Simulation summary

At the PBEsol level, the (100) face of γ-Nb$_{4}$N$_{3}$ (d$_{slab}$ = 8.7 Å) shows a surface energy of 1.87 J/m².

According to PBE, the point defect $\mathrm{Al_{Si}}$ (site 1 of 2) in lanthanum platinum gold silicide La$_{2}$Pt$_{3}$AuSi$_{4}$ in C2, No. 5 (substituted fraction x = 1/12) (remark: doubtful: it includes the strain energy of another functional's geometry) has a substitution energy E$_{sub}$ of -0.38 eV.

At the PBEsol level, the (100) face of Zr$_{4}$CAs$_{4}$ in I4/mmm, No. 139 (d$_{slab}$ = 9.3 Å) shows a ⟨d$_{NN}$⟩ of 2.448 Å, a slab thickness d between the centres of the outermost atoms of 7.895 Å and a separation of the closest pair of atoms of 2.035 Å.

According to HSE06@PBE, SnGeSe$_{2}$ in R3m, No. 160 (remark: doubtful: the step to a band edge, which was taken from another method's bands, may not hold here) has a theoretical band-gap energy of 0.29 eV.

At the PBEsol level, the (11-20) surface of Na2TaNbO6 in R-3 (11.0 Å film) shows a ⟨d$_{NN}$⟩ of 1.967 Å, a slab thickness d between the centres of the outermost atoms of 10.36 Å and a separation of the closest pair of atoms of 1.785 Å.

At the HSE06@PBE level, the (0001) face of quartz-type germanium dioxide (d$_{slab}$ = 7.7 Å) shows an ionization potential (IP) of 9.63 eV.

At the MACE-MPA-0 (machine-learned potential) level, Sr$_{4}$HfZrTi$_{2}$O$_{12}$ in Pmm2, No. 25 shows a ΔH$_{f}$ of -3.36 eV per atom.

At the r2SCAN level, sodium yttrium sulfide in R$\bar{3}$m, No. 166 shows a mean atomic volume of 22.7 Å³ per atom. In experiments on it, the volume is 22.49 Å³/atom (302 K, diffraction).

According to PBEsol, the (110) face of Ba$_{3}$Sr intermetallic in Fm$\bar{3}$m, No. 225 (d$_{slab}$ = 10.3 Å) has a surface energy of 0.37 J/m².

According to r²SCAN+D3(BJ), the neutral point defect $\mathrm{Cu_{i}}$ in Al$_{3}$BN$_{4}$ in Cmc2$_{1}$, No. 36 (vs. pure elements, 32 atoms/cell) (remark: doubtful: it includes the strain energy of another functional's geometry) has a formation enthalpy of 6.48 eV.

According to HSE06@PBE, the (001) face of rock-salt magnesium selenide in Fm$\bar{3}$m, No. 225 (d$_{slab}$ = 13.6 Å) has a conduction band minimum below the vacuum level of 3.14 eV.

At the PBEsol level, Na2SnO3 in C2/c shows a mean atomic volume of 12.1 Å³ per atom.

According to PET-OMat-S (machine-learned potential), the point defect $\mathrm{Li_{Zn}}$ in zinc indium sulfide in I4$_{1}$/amd, No. 141 (substituted fraction x = 1/4) has a substitution energy E$_{sub}$ of -0.37 eV.

According to PBE0, the lithium mercury iodide Li$_{2}$HgI$_{4}$ in P$\bar{4}$2m, No. 111 has a theoretical band-gap energy of 3.24 eV.

At the PBEsol level, the point defect $\mathrm{Si_{Ge}}$ (site 2 of 2) in SnGe$_{2}$N$_{4}$ in P2$_{1}$/m, No. 11 (substituted fraction x = 1/8) shows a theoretical max. energy gap near E$_{F}$ of 1.303 eV and a theoretical highest occupied to lowest unoccupied eigenvalue gap of 1.303 eV.

According to r²SCAN+D4, SeS$_{3}$ in Im$\bar{3}$m, No. 229 has a theoretical band-gap energy of 0.00 eV.

At the LDA level, the (11$\bar{2}$0) face of nickel zinc indium antimonide NiZnInSb in P3m1, No. 156 (d$_{slab}$ = 6.4 Å) shows a density of electronic states g(E) within roughly 0.2 eV on either side of the Fermi level of 0.686 states/eV per atom.

According to PBE, the (11$\bar{2}$0) face of Ga$_{4}$PAs$_{3}$ in R3m, No. 160 (d$_{slab}$ = 6.0 Å) has an ionization potential (IP) of 5.10 eV.

According to SevenNet-l3i5+D3(BJ) (machine-learned potential), α-silicon nitride in P31c, No. 159 has a ΔH$_{f}$ of -1.25 eV per atom. Experimentally, it has a formation enthalpy of -850.9 kJ/mol, or -1.26 eV/atom (α).

According to PBEsol, the (001) face of rutile-type silica (d$_{slab}$ = 4.0 Å) has a conduction band minimum below the vacuum level of 5.36 eV. As measured, SiO2 (amorphous) has an electron affinity of 0.9 eV (300 K, approximate).

According to r2SCAN, the (001) face of molybdenum cobalt boride MoCo$_{2}$B$_{4}$ in Immm, No. 71 (d$_{slab}$ = 6.2 Å) has a density of electronic states g(E) within roughly 0.2 eV on either side of the Fermi level of 0.580 states/eV per atom.

At the optB86b-vdW+U level, the point defect $\mathrm{F_{S}}$ in WMoO$_{2}$S$_{2}$ in P$\bar{6}$m2, No. 187 (substituted fraction x = 1/8) (remark: doubtful: the average over energy may be far from the value at the Fermi level itself, and can even change the other way) shows a density of electronic states g(E) within roughly 0.4 eV on either side of the Fermi level of 0.146 states/eV per atom.

At the PBEsol level, Na2Mn3O7 in P-1 shows a ΔH$_{f}$ of -1.84 eV per atom.

At the vdW-DF-cx level, the neutral point defect $\mathrm{V_{Pd}}$ (6-fold site) in SrPd$_{5}$ intermetallic in P6/mmm, No. 191 (Pd-rich case, periodic cell with 36 atoms) (remark: doubtful: it includes the strain energy of another functional's geometry) shows a formation enthalpy of 0.81 eV.

According to PBEsol, LiAg3Se2 in C2/m has an average nearest-neighbor distance around Li (CN = 18) of 3.553 Å.

At the PBEsol level, the neutral point defect $\mathrm{C_{B}}$ (next to 5 B and 1 C) in rhombohedral B$_{13}$C$_{2}$ (C-rich case, periodic cell with 30 atoms) (remark: doubtful: it includes the strain energy of another functional's geometry) shows a formation enthalpy of -0.05 eV.

At the PBEsol level, the (11$\bar{2}$0) face of tungsten molybdenum nitride WMoN$_{2}$ in P$\bar{6}$m2, No. 187 (d$_{slab}$ = 5.7 Å) shows a density of electronic states g(E) within roughly 0.2 eV on either side of the Fermi level of 0.401 states/eV per atom.

At the r2SCAN level, the cesium cadmium lead fluoride Cs$_{3}$Cd$_{2}$PbF$_{9}$ in P$\bar{3}$m1, No. 164 shows a ΔH$_{f}$ of -2.73 eV per atom.

According to PET-MAD-S 1.6 (machine-learned potential), the cesium rubidium barium iodide CsRbBa$_{2}$I$_{6}$ in Pmn2$_{1}$, No. 31 has a Hill shear modulus of 5.96 GPa, a modulus of elasticity (Hill average) of 15.37 GPa, a largest normal-mode wavenumber at the simulation cell's Brillouin-zone center of 125.2 cm^-1, a CsBaI$_{3}$–RbBaI$_{3}$ mixing energy (Pnma endmembers as reference) of 0.436 meV atom⁻¹, a ν (Hill average) of 0.290 and a longitudinal sound speed in the polycrystalline material of 2.171 km/s.

At the LDA level, NbVN2 in P3m1 shows a density of electronic states g(E) within roughly 0.4 eV on either side of the Fermi level of 0.569 states/eV per atom.

At the r2SCAN level, the (110) face of NbNi$_{2}$Al intermetallic in Fm$\bar{3}$m, No. 225 (d$_{slab}$ = 6.3 Å) shows a ⟨d$_{NN}$⟩ of 2.494 Å, a slab thickness d between the centres of the outermost atoms of 4.231 Å and a separation of the closest pair of atoms of 2.450 Å.

According to PBEsol, a (100) film of HfTiGeSi$_{3}$ (approximately 9 Å thick, indexed in the ordered unit cell, with Pt on the outermost Ge sites) has a ⟨d$_{NN}$⟩ of 2.538 Å, a z$_{max}$ − z$_{min}$ of the atomic positions of 6.708 Å and a shortest interatomic distance between a substituted site and the remainder of the film of 2.539 Å.